According to HSE06 hybrid DFT, CdBeSi₂P₄ (I-4, no. 82) has a calculated minimum direct band gap of 2.07 eV and a bandgap calculated with spin–orbit coupling (SOC) of 2.02 eV.
At the HSE06 hybrid DFT level, Sn₂Bi₂Te₅ (P-3m1, no. 164) shows a calculated minimum direct band gap of 0.70 eV.
At the HSE06 hybrid DFT level, Ga₂MgSe₄ (I-4, no. 82) shows a calculated minimum direct band gap of 2.97 eV and a bandgap calculated with spin–orbit coupling (SOC) of 2.83 eV. As measured, it has a band gap of 2.96 eV (defect chalcopyrite-like, tetragonal, powder, 300 K, UV-Vis-NIR diffuse reflectance).
According to HSE06 hybrid DFT, RuBaO₄ (P2₁/c, no. 14) has a calculated minimum direct band gap of 2.50 eV and a bandgap calculated with spin–orbit coupling (SOC) of 2.49 eV.
At the HSE06 hybrid DFT level, cubic perovskite TaKO₃ shows a calculated minimum direct band gap of 4.23 eV. When it is measured, the smallest direct gap is 4.15 eV (295 K, spectroscopic ellipsometry).
According to HSE06 hybrid DFT, CuBaSiTe₃ (Pc, no. 7) has a calculated minimum direct band gap of 2.36 eV and a bandgap calculated with spin–orbit coupling (SOC) of 2.07 eV. When CuBaSiTe3 (monoclinic) is measured, the band gap is 1.65 eV.
According to HSE06 hybrid DFT, Th3P4-type Th₃As₄ has a calculated minimum direct band gap of 0.74 eV. Experimentally, it has a band gap of 0.43 eV (experimental value quoted from the Gmelin handbook).
According to HSE06 hybrid DFT, Y2Be2SiO7 (P-421m) has a calculated minimum direct band gap of 7.01 eV and a bandgap calculated with spin–orbit coupling (SOC) of 6.99 eV.
According to r2SCANh, LiHf2N3 (Cmcm) has a calculated minimum direct band gap of 1.54 eV, a bandgap calculated with spin–orbit coupling (SOC) of 1.52 eV, a ρ_calc of 8.38 g/cc and a formation energy with respect to competing phases of 122 meV per atom.
According to HSE06 hybrid DFT, SnCaGeO₅ (C2/c, no. 15) has a calculated minimum direct band gap of 4.51 eV and a bandgap calculated with spin–orbit coupling (SOC) of 4.50 eV.
At the r2SCANh level, OsSbTe (P21/c) shows a calculated minimum direct band gap of 1.82 eV, a bandgap calculated with spin–orbit coupling (SOC) of 1.42 eV, a ρ_calc of 10.96 g/cc and a formation energy with respect to competing phases of -12 meV per atom. In the lab, OsSbTe (P21/c) shows a density of 10.96 g/cm³ (arsenopyrite type, 298 K, X-ray density).
According to HSEsol, Cu2O (Pn-3m) has a calculated minimum direct band gap of 2.05 eV, a ρ_calc of 6.30 g/cc and a formation energy with respect to competing phases of -6 meV per atom. As measured, it has a band gap of 2.1 eV (direct) and a density of 6.1 g/cm³.
According to HSE06 hybrid DFT, GaAu₇Ba₄F₃₂ (P1, no. 1) has a calculated minimum direct band gap of 4.57 eV and a bandgap calculated with spin–orbit coupling (SOC) of 4.37 eV.
According to HSE06 hybrid DFT, Zr₃SiO₈ (I-42m, no. 121) has a calculated minimum direct band gap of 5.89 eV and a bandgap calculated with spin–orbit coupling (SOC) of 5.66 eV.
At the HSE06 hybrid DFT level, CrMgO₄ (Cmcm, no. 63) shows a calculated minimum direct band gap of 3.87 eV.
According to r2SCANh, Cr₄Cu₃LaO₁₂ (Im-3, no. 204) has a calculated minimum direct band gap of 1.51 eV, a bandgap calculated with spin–orbit coupling (SOC) of 1.36 eV, a ρ_calc of 6.24 g/cc and a formation energy with respect to competing phases of 8 meV per atom.
According to HSE06 hybrid DFT, CrTiBr6 (P-31c) has a calculated minimum direct band gap of 2.14 eV.
At the HSE06 hybrid DFT level, scheelite-type ZrGeO₄ shows a calculated minimum direct band gap of 5.90 eV and a bandgap calculated with spin–orbit coupling (SOC) of 5.74 eV.
According to HSE06 hybrid DFT, Sn₃Cs₂I₈ (C2/m, no. 12) has a calculated minimum direct band gap of 2.91 eV, a bandgap calculated with spin–orbit coupling (SOC) of 2.54 eV, a ρ_calc of 4.13 g/cc and a formation energy with respect to competing phases of 26 meV per atom.
According to HSEsol, rock-salt PbTe (spin-unpolarized) has a calculated minimum direct band gap of 1.02 eV and a ρ_calc of 8.34 g/cc. When PbTe (Fm-3m) is measured, the density is 8.2379 g/cm³ (single crystal, 303.2 K). When PbTe (rocksalt, Fm-3m) is measured, the smallest direct gap is 0.32 eV (300 K, direct).
According to HSE06 hybrid DFT, AlCsS₃ (P2₁/c, no. 14) has a calculated minimum direct band gap of 3.81 eV.
At the HSE06 hybrid DFT level, Lu₂O₄ (C2/m, no. 12) shows a calculated minimum direct band gap of 6.09 eV, a ρ_calc of 9.39 g/cc and a formation energy with respect to competing phases of 48 meV per atom.
According to HSE06 hybrid DFT, GaLiS₂ (I-42d, no. 122) has a calculated minimum direct band gap of 4.27 eV. Measurements on GaLiS2 (Pna21) find a band gap of 4.15 eV.
According to HSE06 hybrid DFT, SrIrTeO6 (P312) has a calculated minimum direct band gap of 1.79 eV and a bandgap calculated with spin–orbit coupling (SOC) of 1.69 eV.
At the HSE06 hybrid DFT level, LaRbSiS₄ (Pnma, no. 62) shows a calculated minimum direct band gap of 3.79 eV.
According to HSE06 hybrid DFT, CuNaTe (P6₃/mmc, no. 194) has a calculated minimum direct band gap of 1.69 eV and a bandgap calculated with spin–orbit coupling (SOC) of 1.51 eV.
At the r2SCAN meta-GGA level, FeNiLiO₄ (P-1, no. 2) shows a calculated minimum direct band gap of 0.51 eV.
At the HSE06 hybrid DFT level, emplectite (CuBiS₂) shows a calculated minimum direct band gap of 1.49 eV. In the lab, it shows a band gap of 1.65 eV.
According to HSE06 hybrid DFT, Li₂C₂ (Immm, no. 71) has a calculated minimum direct band gap of 4.73 eV.
According to HSE06 hybrid DFT, HgTeO₃ (P-1, no. 2) has a calculated minimum direct band gap of 3.82 eV.
At the HSE06 hybrid DFT level, ZrSc₂O₅ (Cmc2₁, no. 36) shows a calculated minimum direct band gap of 6.27 eV and a bandgap calculated with spin–orbit coupling (SOC) of 6.18 eV.
At the HSE06 hybrid DFT level, BaPtP₂O₈ (C2/m, no. 12) shows a calculated minimum direct band gap of 3.76 eV.